With hybrid DFT (HSE06), we obtain for tetragonal CuIn<sub>3</sub>Sb<sub>2</sub>Te<sub>2</sub> in P-4m2, #115 a theoretical E<sub>g</sub> of 0.50 eV.

With DFT (PBEsol), we obtain for Ba2P in I41/amd (remark: doubtful) an electrical resistivity at 300 K of 66.8 μΩ-cm.

With DFT (PBEsol), we obtain for orthorhombic TaVIn in Imma, #74 a volume of 17.0 Å³ per atom.

With LAK, we obtain for CoAgSn4 in P4/mmm a density of states within about 0.2 eV of the Fermi energy of 0.557 states/eV per atom.

With DFT (LDA), we obtain for NaCl-type SrO (+0.8% isotropic strain within the (001) plane) (remark: without LO-TO splitting) a highest optical phonon frequency at Γ of 232 1/cm. Measurements on unstrained SrO (Fm-3m) find a highest zone-centre phonon of 224 cm⁻¹.

With PET-OMat-S (machine-learned potential), we obtain for zinc-blende HgSe in F-43m (-2% biaxial strain in the (110) plane) an elastic strain energy of 5.359 meV atom⁻¹ and an average in-plane stress (tensile positive) of -1.441 GPa.

With DFT (r2SCAN), we obtain for orthorhombic BeZn<sub>3</sub>SeTe<sub>3</sub> in Amm2, #38 a lattice parameter along the a axis of 4.163 Å, a unit-cell parameter b of 8.327 Å, a lattice parameter c of 11.79 Å, a calculated density of 5.419 g/cm^3, a mean nearest-neighbour (NN) spacing of 2.461 Å and an average distance between Zn and its 4 nearest neighbours of 2.580 Å.

With DFT (PBEsol), we obtain for trigonal Nb<sub>4</sub>Ru<sub>3</sub>Mo<sub>2</sub> in P-3m1, #164 a lowest zone-centre optic mode frequency (negative when imaginary) of 86.77 1/cm, a ρ<sub>ab</sub> (phonon-limited, 300 K) of 74.46 μΩ-cm, a phonon-limited resistivity along the c axis at 300 K of 44.99 μΩ-cm, an electron-phonon coupling parameter of 1.262 and an electron mean free path at 300 K of 1.883 nm.

With GW (G0W0@HSE06), we obtain for B20 RuGe in P213 (+2% uniaxial strain along [111], other dimensions held) (remark: doubtful) a theoretical E<sub>g</sub> of 0.50 eV. Experiment gives unstrained RuGe (B20 cubic, P213) a band gap of 0.15 eV (ceramic, electrical resistivity).

Calculations on cubic ZrCr<sub>2</sub> in Fd-3m, #227 (cell parameters taken from TaCr<sub>2</sub>) with SCAN+rVV10 yield a magnetization M of 0.00 Bohr magnetons per atom.

With r²SCAN-L, we obtain for trigonal GaAlNSb in P3m1, #156 a volume of 18.3 Å³ per atom.

With DFT (PBEsol), we obtain for trigonal YAl<sub>2</sub>Ge<sub>2</sub> in P-3m1, #164 a volume of 20.3 Å³ per atom. Experiment gives it a volume of 20.52 Å³/atom (diffraction).

Calculations on trigonal GaSc<sub>2</sub>In<sub>3</sub>N<sub>6</sub> in P3m1, #156 with DFT (PBEsol) yield an average electron effective mass of 0.17 m₀.

With hybrid DFT (HSE06), we obtain for SrCa2P2 in P-3m1 an average electron effective mass of 0.68 m₀.

With SevenNet-0 (machine-learned potential), we obtain for rhombohedral In<sub>5</sub>NP<sub>4</sub> in R3m, #160 (uniaxial strain ε = -3% along [0001]) a volume of 23.7 Å³ per atom.

Calculations on rhombohedral InGa<sub>5</sub>AlP<sub>7</sub> in R3m, #160 with TASK yield a reciprocal of the direction-averaged inverse hole effective mass of 0.385 m₀.

Calculations on monoclinic CuPtAg<sub>4</sub> in C2/m, #12 with PET-MAD-S 1.6 (machine-learned potential) yield a lowest zone-centre optic mode frequency (negative when imaginary) of 73.74 1/cm.

Calculations on TaCo in Pm-3m with optB86b-vdW (remark: not the ground state) yield a volume of 14.3 Å³ per atom.

Calculations on rhombohedral Hg<sub>4</sub>SSe<sub>2</sub>Te in R3m, #160 with DFT (r2SCAN) (remark: without LO-TO splitting) yield a highest optical phonon frequency at Γ of 241 1/cm.

Calculations on CsC2O2 in C2/m (-2.4% uniaxial strain along [010]) with DFT (r2SCAN) yield a theoretical E<sub>g</sub> (direct) of 3.096 eV.

Calculations on monoclinic Ca<sub>2</sub>Os<sub>2</sub>Ge<sub>2</sub>C in C2/m, #12 (+3.6% [010]/[001] shear strain) with PET-OMAD-S (machine-learned potential) yield a lowest zone-centre optic mode frequency (negative when imaginary) of 98.67 1/cm.

With DFT (r2SCAN), we obtain for rhombohedral K<sub>2</sub>TlAsCl<sub>6</sub> in R3, #146 a volume of 31.5 Å³ per atom.

Calculations on Ac4Se3STe2 in Cm (+1% uniaxial strain along [010]) with DFT (PBEsol) yield a theoretical E<sub>g</sub> of 1.85 eV.

Calculations on tetragonal W<sub>2</sub>Ag<sub>2</sub>CuAl<sub>3</sub> in P4mm, #99 with DFT (r2SCAN) yield an electrical resistivity at 300 K of 54.0 μΩ-cm.

With DFT (PBEsol), we obtain for tetragonal PdAuZn in I4mm, #107 (under biaxial strain of +2.25% in the (001) plane, other dimensions fixed) (remark: without LO-TO splitting) a highest optical phonon frequency at Γ of 182 1/cm.

With DFT (PBEsol), we obtain for orthorhombic Lu<sub>2</sub>Mn<sub>3</sub>NiGa<sub>4</sub> in C222, #21 (remark: not the ground state) a density of states within about 0.2 eV of the Fermi energy of 0.725 states/eV per atom, a DOS spin polarization near E<sub>F</sub> of -34.51 % and a largest local magnetic moment (spin contribution) of 2.596 μB.

Calculations on cubic CoGaGe in F-43m, #216 with vdW-DF3-opt2 (remark: without LO-TO splitting) yield a highest optical phonon frequency at Γ of 218 1/cm.

With DFT (r2SCAN), we obtain for rhombohedral Zr<sub>2</sub>Mo<sub>3</sub>Ir in R-3m, #166 (+3% [11-20]/[1-100] shear strain) (remark: without LO-TO splitting) a highest optical phonon frequency at Γ of 297 1/cm.

Calculations on monoclinic Hg<sub>2</sub>MgZn<sub>3</sub>S<sub>6</sub> in Cm, #8 (+6.75% [001]/[010] shear strain) with hybrid DFT (HSE06) (remark: without LO-TO splitting) yield a highest optical phonon frequency at Γ of 358 1/cm.

Calculations on triclinic W<sub>4</sub>Se<sub>5</sub>STe<sub>2</sub> in P1, #1 with MACE-MPA-0+D3(BJ) (machine-learned potential) yield an E<sub>f</sub> of -0.49 eV per atom.

With BLYP, we obtain for tetragonal TiVCo<sub>2</sub>Bi<sub>2</sub> in P-4m2, #115 a density of states within about 0.2 eV of the Fermi energy of 0.605 states/eV per atom, a DOS spin polarization near E<sub>F</sub> of 97.40 % and a largest local magnetic moment (spin contribution) of 1.487 μB.

Calculations on corundum Ir<sub>2</sub>O<sub>3</sub> with DFT (PBEsol) yield an average electron effective mass of 2.25 m₀.